Computed values

As measured, Fe (Fm-3m) has a volume of 11.58 Å³/atom (diffraction).
Task: estimate the PET-OMat-S (machine-learned potential) result for Fe [Fm-3m].
Answer: atomic volume 10.3 Å³/atom

Task: estimate the DFT (PBEsol) result for PtIn2 [Fm-3m] (at 2 GPa).
Answer: wavenumber of the lowest-lying optical phonon at the Brillouin zone centre (negative if imaginary) 144.1 cm^-1

Task: estimate the SCAN result for PbCuPF [P4/mmm] (remark: doubtful: it includes the strain energy of another functional's geometry).
Answer: enthalpy of formation -0.62 eV atom⁻¹

Q: What does DFT (PBEsol) give for PdMnSbBi [P3m1] (+1.5% biaxial strain in the (0001) plane)?
A: The strain perpendicular to the (0001) plane is -1.618 %.

Q: What does DFT (PBE) give for monoclinic CuF2 [P21/c] (-4.5% uniaxial deformation along [001], cell otherwise fixed) (remark: not the ground state; doubtful)?
A: The DOS within ~0.2 eV of E_F is 0.201 states/eV per atom, the spin polarization P close to the Fermi level is -57.06 %, the strain energy is 12.33 meV/atom and the σ (uniaxial, tension positive) is -6.458 GPa.

Q: What does r2SCAN meta-GGA give for InBAs2 [P-4m2] (+1.5% biaxial strain in the (001) plane) (remark: without LO-TO splitting)?
A: The highest Γ-point phonon frequency is 573 cm^-1.

Task: estimate the DFT (PBEsol) result for In3AlGa2P3As3 [P31m] ((0001)-plane biaxial strain: +1%).
Answer: computed VBM–CBM gap 0.00 eV

Task: estimate the GFN1-xTB (tight binding) result for GeC [P3m1] ((0001)-plane biaxial strain: -3%).
Answer: electron band mass 0.35 mₑ

Task: estimate the r2SCAN meta-GGA result for BaAgAs [P63/mmc] ((10-10)-plane biaxial strain: +1.5%).
Answer: strain energy 3.568 meV/atom and avg. in-plane stress (+ = tension) 1.424 GPa

Q: What does DFT (PBEsol) give for Sc2InGaO6 [P-3m1] ((0001)-plane biaxial strain: +0.8%)?
A: The computed VBM–CBM gap is 2.06 eV.

Task: estimate the DFT (PBE) result for WP [P-6m2] (uniaxially strained by -1% along [11-20]).
Answer: DOS within ~0.2 eV of E_F 0.395 states/eV per atom, average v_F 6.640 10⁵ m/s, strain energy 1.330 meV/atom and σ (uniaxial, tension positive) -2.876 GPa

Q: What does SevenNet-l3i5 (machine-learned potential) give for MgCuP [Pnma] (shear strain of +1.8% between the [001] and [010] directions)?
A: The strain energy is 0.496 meV/atom and the shearing stress is 0.593 GPa.

Q: What does PBE+U give for Ba5Fe2V3O14 [P-3m1]?
A: The net magnetic moment μ is 0.38 μ_B/atom.

Experiment gives unstrained Na2HgO2 (I4/mmm) a = 3.42 Å.
Task: estimate the DFT (PBE) result for Na2HgO2 [I4/mmm] ((001)-plane biaxial strain: +0.8%).
Answer: a-axis lattice constant 3.495 Å, lattice parameter c 13.48 Å, ρ_calc 5.618 g/cm3, mean nearest-neighbour distance 2.146 Å, minimum first-shell coordination distance d_min of Hg 2.010 Å and maximum first-shell Hg–neighbour separation r_max 2.010 Å

Task: estimate the MACE-MPA-0+D3(BJ) (machine-learned potential) result for InGaAl2O6 [R3].
Answer: elastic stiffness coefficient c44 93.67 GPa, Poisson's ratio (Hill) 0.290, longitudinal wave velocity of the polycrystalline aggregate 7.786 km s⁻¹, v_t (polycrystal) 4.233 km s⁻¹ and Debye temperature Θ_D from the average sound velocity 655.5 K

Measurements on Li2Si2O5 (Ccc2) find a volume of 11.23 Å³/atom (293 K, diffraction).
Q: What does DFT (PBE) give for Li2Si2O5 [Ccc2]?
A: The atomic volume is 11.8 Å³/atom.

Task: estimate the DFT (PBEsol) result for Cu2InGaO4 [P-3m1] (uniaxially strained by -2.4% along [1-100]).
Answer: mean lateral strain ε_lat 0.671 %

In the lab, unstrained Cu2O (cuprite, Pn-3m) shows a highest zone-centre phonon of 605 cm⁻¹ (single crystal, infrared reflectance with Kramers-Kronig transformation).
Task: estimate the DFT (PBEsol) result for cuprite (Cu2O) (uniaxially strained by +1% along [111]) (remark: without LO-TO splitting).
Answer: highest Γ-point phonon frequency 657 cm^-1

Task: estimate the MACE-MPA-0 (machine-learned potential) result for SnGeSi2O8 [C2].
Answer: wavenumber of the lowest-lying optical phonon at the Brillouin zone centre (negative if imaginary) 57.92 cm^-1

Q: What does PBEsol+D3(BJ) give for MgI2 [R-3m] (remark: without LO-TO splitting)?
A: The highest Γ-point phonon frequency is 287 cm^-1.

Q: What does DFT (PBEsol) give for GdYH2O4 [Pm]?
A: The ρ_calc is 5.862 g/cm3, the mean nearest-neighbour distance is 1.621 Å, the a-axis lattice constant is 4.295 Å, the b is 3.640 Å, the lattice parameter c is 5.976 Å and the cell angle beta (conventional cell) is 108.8 degrees.

Task: estimate the DFT (PBEsol) result for Be12Ta [I4/mmm] ((100)-plane biaxial strain: +4.5%) (remark: doubtful).
Answer: strain energy 35.99 meV/atom

Task: estimate the PBE+U result for CaNiMn3O8 [R-3m].
Answer: net magnetic moment μ 0.85 μ_B/atom

Q: What does PET-OMAD-S (machine-learned potential) give for GaAlP2 [P3m1] (at 6 GPa)?
A: The wavenumber of the lowest-lying optical phonon at the Brillouin zone centre (negative if imaginary) is 55.83 cm^-1.

Task: estimate the r2SCAN meta-GGA result for HfTiTa2Si8 [Pm] (under biaxial strain of -3.6% in the (001) plane, other dimensions fixed).
Answer: DOS within ~0.4 eV of E_F 0.355 states/eV per atom, strain energy 57.58 meV/atom and avg. in-plane stress (+ = tension) -18.64 GPa

Task: estimate the DFT (PBEsol) result for wurtzite GaSb [P63mc].
Answer: atomic volume 28.5 Å³/atom

Task: estimate the DFT (PBEsol) result for Pb2ZrSnO6 [Amm2] (under biaxial strain of -2.25% in the (100) plane, other dimensions fixed).
Answer: mean nearest-neighbour distance 2.114 Å, minimum first-shell coordination distance d_min of O 1.972 Å and maximum first-shell O–neighbour separation r_max 2.113 Å

Q: What does PET-OMAD-S (machine-learned potential) give for Sn2GeSi [P3m1]?
A: The enthalpy of formation is 0.11 eV atom⁻¹.

Q: What does DFT (PBEsol) give for Os4GeSi3 [R3] ((11-20)-plane biaxial strain: +1.5%)?
A: The lattice parameter c is 8.491 Å, the ρ_calc is 13.65 g/cm3, the mean nearest-neighbour distance is 2.395 Å, the minimum first-shell coordination distance d_min of Os is 2.377 Å, the maximum first-shell Os–neighbour separation r_max is 2.996 Å and the strain perpendicular to the (11-20) plane is -1.072 %.

Task: estimate the DFT (PBE) result for HfCoVSi2 [I-4m2].
Answer: D(E_F) 0.603 states/eV per atom, spin polarization P close to the Fermi level -13.09 % and maximum local spin moment 0.804 μB

Task: estimate the DFT-LDA result for LuAg2GaO4 [P1] (remark: doubtful: it includes the strain energy of another functional's geometry).
Answer: total energy with respect to the C2/m-ordered phase -11.39 meV/atom

Task: estimate the PET-OMAD-S (machine-learned potential) result for TiSnS4 [Imma] ((100)-plane biaxial strain: +0.75%).
Answer: strain energy 0.649 meV/atom and avg. in-plane stress (+ = tension) 0.663 GPa